First-principles data

[DD-r2SCANH+SOC] LaNbO₄ [I4₁/a]: calculated Eg = 6.7 eV [expt.: LaNbO4 (monoclinic fergusonite, C2/c): band gap = 4.35 eV (powder, UV-vis diffuse reflectance)]
[r2SCAN+D3(BJ)] NbSe₂IBr [P1̄]: E_f = -0.9 eV per atom